Computed values

Crystal & Symmetry & Case & experiment & Theory & Remark & Result \\
\hline
B1 sodium chloride & - & - & NaCl (Fm-3m): highest zone-centre phonon = 164 cm⁻¹ (film, far-infrared transmission) & PBEsol & without LO-TO splitting & highest-frequency Γ mode without LO–TO splitting 171 1/cm \\
InMn2AlSn2 & P4mm & no spin & - & PBE & - & D(E) averaged from about 0.4 eV below to about 0.4 eV above E$_{F}$ 1.201 states/eV per atom; energy relative to the FM-initialized state 381.4 meV per Mn atom \\
ZrAu$_{2}$ & I4/mmm, No. 139 & - & - & r2SCAN & - & volume per atom 18.8 Å3/atom \\
AlBN$_{2}$ & Pmm2, No. 25 & 4.5 GPa & - & LDA & doubtful & hole conductivity effective mass (directional harmonic mean) 1.077 m₀ \\